DFT results

| Formula | Space group | Case | Functional | Remark | Result | experimental value |
|---|---|---|---|---|---|---|
| aluminum antimonate | Cmcm, #63 | - | PBEsol+D3(BJ) | - | calculated smallest valence-to-conduction band gap at the same k-point 1.462 eV | - |
| BaMg₃S₄ | P6₃/mmc, #194 | constrained to the BaMg₃Se₄ lattice | GLLB-SC | - | calculated smallest valence-to-conduction band gap at the same k-point 4.207 eV | - |
| ordered Hg₀.₅Zn₀.₅S | R3m, #160 | - | HSE06 hybrid DFT | - | calculated smallest valence-to-conduction band gap at the same k-point 1.218 eV | - |
| BeZn₃Se₂Te₂ | Pmm2, #25 | under 1.5 GPa | SCAN | - | calculated smallest valence-to-conduction band gap at the same k-point 1.825 eV | - |
| InS | Pnnm | -2.4% biaxial strain in the (100) plane | r2SCANh | doubtful: the result may owe much to the strain of another method's geometry | calculated smallest valence-to-conduction band gap at the same k-point 2.820 eV | unstrained InS (orthorhombic, Pnnm): smallest direct gap = 2.58 eV (single crystal, 10 K, optical absorption) |
| ordered Mg₀.₂Zn₀.₈Te | I4̄m2, #119 | - | N12-SX | - | calculated smallest valence-to-conduction band gap at the same k-point 2.364 eV | - |
| K₃HCl₂ | P3̄m1, #164 | -1.5% axial strain in the [112̄0] direction | HSE06 hybrid DFT | - | calculated smallest valence-to-conduction band gap at the same k-point 5.303 eV | - |
| ordered Ga₀.₅Al₀.₅As₀.₇₅Sb₀.₂₅ | Cmm2, #35 | +3% axial strain in the [010] direction | HSE06 hybrid DFT | - | calculated smallest valence-to-conduction band gap at the same k-point 0.974 eV; ΔE vs. the undeformed cell 7.026 meV/atom; applied uniaxial stress (σ > 0 for tension) 3.029 GPa | - |
| Y2CS | P63/mmc | - | HSE06 hybrid DFT | - | calculated smallest valence-to-conduction band gap at the same k-point 0.974 eV; directional harmonic mean hole mass ⟨1/m_h*⟩⁻¹ 0.370 m0; G_Hill 78.50 GPa; Young's modulus E in the Hill approximation 190.8 GPa; second-order elastic constant C11 218.3 GPa; second-order elastic constant C12 62.14 GPa | - |
| Na2LiO3 | Cm | - | DFT (PBEsol) | - | calculated smallest valence-to-conduction band gap at the same k-point 1.693 eV | - |
| ordered In₀.₂₅Ga₀.₇₅N | Pm, #6 | - | HSE06 hybrid DFT | - | calculated smallest valence-to-conduction band gap at the same k-point 2.188 eV | In0.25Ga0.75N (alloy, wurtzite, P63mc): band gap = 2.71 eV (film, spectroscopic ellipsometry) |
| ordered Mg₀.₅Cd₀.₅S₀.₅Te₀.₅ | P3m1, #156 | -0.5% axial strain in the [0001] direction | HSE06 hybrid DFT | - | calculated smallest valence-to-conduction band gap at the same k-point 1.567 eV; ΔE vs. the undeformed cell 0.134 meV/atom; applied uniaxial stress (σ > 0 for tension) -0.289 GPa | - |